DFT results

## hexagonal Ti2Cu3Si in P63/mmc, (10-10) face, thickness t = 4.2 Å
HSE06 results
calculated E_gap: 0.00 eV

## hexagonal BaMgAu in P-62m, (10-10) face, thickness t = 14.0 Å
HSE06 results
density of states N(E) averaged over approximately E_F ± 0.2 eV: 0.642 states/eV per atom

## tetragonal Zr2MoSi2 in P4/mbm
r²SCAN results
a-axis lattice constant: 6.713 Å
c-axis length: 3.799 Å

## BaP2O4H4 in Ccce, F substituting for O, 1 in 16
r²SCAN+D4 results
total spin moment m_s of the cell: 1 μ_B
max. atomic spin moment m_s: 0.152 μ_B

## In2PSb, (110) film, about 9 Å thick, with As for the outermost P
TM results
conduction band minimum below the vacuum level: 3.86 eV

## RuNi2Cu in P-6m2, (11-20) surface, 6.4 Å film
r²SCAN results
remark: doubtful: it includes the strain energy of another functional's geometry
surface energy γ: 2.50 J m⁻²

## triclinic K2SeSO8 in P1
r²SCAN results
θ_D^el: 255.9 K

## Ca2Pd3Ag in R-3m
LDA results
density of states N(E) averaged over approximately E_F ± 0.4 eV: 0.420 states/eV per atom

## tetragonal CuNiCo6Al4 in I4/mmm
PBEsol results
VRH Poisson's ratio: 0.275
longitudinal wave speed c_L in a polycrystal: 6.813 km/s
v_t (polycrystal): 3.793 km/s
θ_D^el: 564.5 K

## orthorhombic Nb5Al in Cmmm, (010) face, thickness t = 13.6 Å
rev-vdW-DF2 results
remark: doubtful: it includes the strain energy of another functional's geometry
surface energy γ: 2.65 J m⁻²

## rhombohedral Na2Li2CaBi2 in R-3m, (11-20) face, thickness t = 7.4 Å
HSE12 results
calculated direct gap E_g,dir: 1.118 eV

## Zr2Ni2GeSb in I-42d
HISS results
density of states N(E) averaged over approximately E_F ± 0.4 eV: 0.282 states/eV per atom

## Ba4BiSe2 in I41/amd, neutral Bi vacancy, 28-atom cell, from the pure elements
AM05 results
remark: doubtful: it includes the strain energy of another functional's geometry
formation energy E_f: 4.22 eV

## tetragonal Pt2CuZn in I4/mmm, neutral zinc-on-platinum antisite, 32-atom supercell, elemental reference states
PBEsol results
formation energy E_f: -0.11 eV

## K2BaTa3O9 in P-3m1
HISS results
density of states N(E) averaged over approximately E_F ± 0.4 eV: 0.137 states/eV per atom

## monoclinic Ag2HgGeS3Te in Cm, phosphorus atom occupying a tellurium lattice site, sublattice concentration 1/4
HSE06 results
remark: doubtful: a hybrid seldom loses a moment, so this one has probably kept a false state from its start
calculated width of the largest electronic gap close to E_F: 0.702 eV
calculated highest occupied to lowest unoccupied eigenvalue gap: 0.000 eV
total spin moment m_s of the cell: 0.000 μ_B
max. atomic spin moment m_s: 0.000 μ_B

## Ag2InGaTe4 in I-42m
HISS results
calculated E_gap: 0.90 eV
experiment: AgGa0.5In0.5Te2 (alloy, I-42d): band gap 1.12 eV (film, 295 K, optical absorption edge)

## monoclinic CuBSSe in Cc, bromine atom occupying a sulfur lattice site, sublattice concentration 1/10
r²SCAN results
total spin moment m_s of the cell: 1 μ_B
max. atomic spin moment m_s: 0.229 μ_B

## orthorhombic YScAl2O6 in Pmn21
HSE06 results
bulk modulus B: 219 GPa

## orthorhombic V4O3F5 in Imm2
HSE06 results
remark: doubtful: the cells may be in different spin or electronic states, so their differences needn't come from the stated change
calculated width of the largest electronic gap close to E_F: 1.454 eV
calculated highest occupied to lowest unoccupied eigenvalue gap: 1.454 eV
max. atomic spin moment m_s: 1.957 μ_B

## tetragonal YRh2Sn in P4/mmm, zinc atom occupying a tin lattice site, sublattice concentration 1/8
HSE06 results
substitution energy: -0.13 eV

## triclinic RbNbOI4 in P-1
rev-vdW-DF2 results
cell volume per atom: 33.0 Å³ per atom

## trigonal Ta3Nb4C2N5 in P3m1, silicon atom occupying a carbon lattice site (site 1 of 2), 25% Si substitution
PBEsol results
density of states N(E) averaged over approximately E_F ± 0.4 eV: 0.377 states/eV per atom

## monoclinic ordered AlAs0.875Sb0.125 in Cm, neutral aluminum-on-arsenic antisite (site 4 of 7), 32-atom supercell
r²SCAN results
remark: doubtful: the moment doesn't fit the electron count, so bands are partly filled on this k-mesh
calculated width of the largest electronic gap close to E_F: 0.579 eV
calculated highest occupied to lowest unoccupied eigenvalue gap: 0.000 eV